Y₂O₂Te in I4/mmm, no. 139, biaxially strained by +2% in the (110) plane by optB88-vdW → mean atomic volume 19.9 Å³/atom
A15 Nb3Pt in Pm-3n, -1% biaxial strain in the (110) plane by r2SCAN+SOC → mean atomic volume 17.1 Å³/atom [observed: unstrained Nb3Pt (Pm-3n): volume 17.13 Å³/atom (diffraction)]
Sc₆AsN₅ in P31m, no. 157, biaxially strained by +0.5% in the (0001) plane by DFT (LDA) (remark: doubtful: it relaxed to a cell whose proportions differ from the given one's by over 8%) → mean atomic volume 14.8 Å³/atom
InB₃NP₃ in Pm, no. 6, at p = 9 GPa by DFT-PBEsol → mean atomic volume 12.0 Å³/atom
Hf₂Ag₂ZnF₁₄ in C2/m, no. 12, at p = 5 GPa by MACE-MPA-0 (machine-learned potential) → mean atomic volume 13.7 Å³/atom
Ti₂WGa₂ in P4/mbm, no. 127 by DFT-r2SCAN → mean atomic volume 15.6 Å³/atom
As₂Te₃ in C2/m, no. 12 by DFT (LDA) → mean atomic volume 27.7 Å³/atom
RuGa2 in Fddd by DFT-HSE06 → mean atomic volume 14.0 Å³/atom
In4AlP3SbAs in Cc, P1 order with 100% unlike pairs by PET-MAD-S 1.6 (machine-learned potential) → mean atomic volume 26.8 Å³/atom
MoPt3 in Pm-3m, -1.5% biaxial strain in the (001) plane by SevenNet-0 (machine-learned potential) → mean atomic volume 15.6 Å³/atom
Cd₅ZnSSe₅ in P3m1, no. 156 by DFT-PBEsol → mean atomic volume 26.5 Å³/atom
Zr₂PdCu₃Al₂ in P3m1, no. 156 by MACE-MPA-0 (machine-learned potential) → mean atomic volume 16.1 Å³/atom
Sr₃Sc₂ZrO₉ in P3̄m1, no. 164 by MACE-MPA-0 (machine-learned potential) → mean atomic volume 14.3 Å³/atom
ZrSiO₄ in R3̄m, no. 166 by DFT-PBEsol → mean atomic volume 9.3 Å³/atom [observed: ZrSiO4 (I41/amd): volume 10.88 Å³/atom (diffraction)]
Sr₄AuAg₃ in Pmm2, no. 25 by DFT-PBEsol (remark: doubtful: it relaxed to a cell whose proportions differ from the given one's by over 8%) → mean atomic volume 29.7 Å³/atom
UMn₂Sn₂ in I4/mmm, no. 139 by DFT-PBEsol (remark: not the ground state) → mean atomic volume 19.6 Å³/atom
body-centered cubic Si in Im3̄m, no. 229 by GFN1-xTB (tight binding) → mean atomic volume 16.8 Å³/atom [observed: Si (Fd-3m): volume 20.02 Å³/atom (300 K, diffraction)]
MgSnS₂ in P4/mmm, no. 123 by DFT-r2SCAN → mean atomic volume 21.4 Å³/atom
Zn₃SeTe₂ in I4̄m2, no. 119 by DFT-r2SCAN → mean atomic volume 26.3 Å³/atom
C₁₂H₁₂S₄ in C2/m, no. 12, at p = 4.5 GPa by HSE06+D3 → mean atomic volume 9.1 Å³/atom
FeSbSe in P2₁/c, no. 14, biaxially strained by +2.4% in the (001) plane by DFT-r2SCAN → mean atomic volume 18.7 Å³/atom
stannite Cu₂ZnSiS₄, biaxially strained by -1.6% in the (110) plane by DFT-PBEsol → mean atomic volume 17.3 Å³/atom [observed: unstrained Cu2ZnSiS4 (Pmn21): volume 18.26 Å³/atom (296 K, diffraction)]
CoSn₈ in P6̄2m, no. 189 by DFT-HSE06 → mean atomic volume 24.9 Å³/atom
Be₃Hg₃SeTe₅ in P3m1, no. 156 by DFT-PBEsol → mean atomic volume 27.1 Å³/atom